Calculated properties

orthorhombic uranium iron selenide UFeSe3 (Cmcm, orthorhombic) by PBEsol → density of states within about 0.2 eV of the Fermi energy 1.586 states/eV per atom, degree of spin polarisation around E_F 93.70 %, highest spin moment of any atom 1.954 Bohr magnetons
orthorhombic CH3SiNO (Pnma, orthorhombic), pressurized to 2 GPa by evGW0@r2SCAN → calculated band gap E_g 9.07 eV
orthorhombic Ni3Cr3Ca2SrP6 (F222, orthorhombic), pressurized to 9 GPa by LAK → density of states within about 0.4 eV of the Fermi energy 0.501 states/eV per atom
orthorhombic CdAgCuSiSe2Te2 (Ama2, orthorhombic) by PBEsol → ΔE_f -0.20 eV/atom
Mn5Fe2Ni7 (P4/mmm), +2.4% biaxial strain in the (001) plane by PBEsol → cell length a 2.994 Å, unit cell dimension c 18.53 Å, density 7.974 g/cm³, mean nearest-neighbour (NN) spacing 2.486 Å, shortest center-to-vertex distance in the Fe coordination polyhedron 2.406 Å, longest center-to-vertex distance in the Fe coordination polyhedron 2.994 Å
monoclinic hafnium scandium copper silicide HfScCu2Si2 (P2_1/m, monoclinic), (100) plane strained biaxially by +1.2% by r2SCAN → longest center-to-vertex distance in the Cu coordination polyhedron 3.051 Å, strain perpendicular to the (100) plane -0.801 %
orthorhombic zirconium lead carbide Zr3PbC (Cmcm, orthorhombic), (010) plane strained biaxially by -0.8% by r2SCAN → volume per atom 19.5 Å³ per atom
hexagonal intermetallic Rb2NaBi (P6_3/mmc, hexagonal) by PBEsol → lowest Γ-point phonon frequency excluding acoustic modes (imaginary reported as negative) 28.67 cm^-1
C10H18 (P21/c) by TM (remark: doubtful) → harmonic mean of the directional hole effective masses 3.086 m_0
orthorhombic iridium cobalt ruthenium silicide IrCo2RuSi4 (Pmmm, orthorhombic), pressurized to 15 GPa by r2SCAN → calculated band gap E_g 0.00 eV
tetragonal CO2 (carbon dioxide) (P4_2/mnm, tetragonal) by optB88-vdW → volume per atom 13.7 Å³ per atom; vs experiment: CO2 (Pa-3): volume = 14.82 Å³/atom (150 K, diffraction)
tetragonal intermetallic Ru4CoAu4 (I4/mmm, tetragonal), (100)-plane biaxial strain: -3.6%, cell clamped out of plane by HSE06 → magnetization M 0.73 Bohr magnetons per atom
orthorhombic MgZrO3 (magnesium zirconate) (Amm2, orthorhombic) by M05-2X → calculated band gap E_g 6.23 eV
orthorhombic NiAl3 (nickel trialuminide) (Pmmm, orthorhombic), (010) plane strained biaxially by -2.4% by LDA → calculated band gap E_g 0.00 eV; vs experiment: unstrained NiAl3 (Pnma): band gap = 0 eV (metallic, no gap)
monoclinic NbInP2O8 (C2/m, monoclinic), pressurized to 3 GPa by HSE06 → longest center-to-vertex distance in the O coordination polyhedron 1.550 Å, relative volume change -10.45 %
PbHgSe2 (P4/mmm) by LDA → calculated band gap E_g 0.00 eV
Pb2Zr3O8 (C2/m), on the lattice of Ca2Zr3O8 by HSE06 → calculated lowest direct bandgap 4.092 eV
Na2SnBrI3 (I4mm) by r2SCAN → calculated band gap E_g 1.11 eV
hexagonal tungsten molybdenum selenide WMo2Se6 (P-6m2, hexagonal), (0001) plane strained biaxially by +1.5% by GFN1-xTB (tight binding) (remark: doubtful: it relaxed to a cell whose proportions differ from the given one's by over 8%) → average electron effective mass 1.03 m_0
Hf2ScN (P63/mmc), +1.5% biaxial strain in the (10-10) plane by r2SCAN → volume per atom 18.0 Å³ per atom
monoclinic ordered ScTa0.5Nb0.5O4 (P2, monoclinic) by r2SCAN → average electron effective mass 2.03 m_0
CoRuAl (I4mm) by MACE-MPA-0 (machine-learned potential) → bulk modulus B_0 154 GPa
tetragonal Mn2GeIn (P4/mmm, tetragonal) by PBEsol → lowest Γ-point phonon frequency excluding acoustic modes (imaginary reported as negative) 79.32 cm^-1
orthorhombic intermetallic TiAl2 (Cmmm, orthorhombic) by r2SCAN → longest center-to-vertex distance in the Ti coordination polyhedron 2.990 Å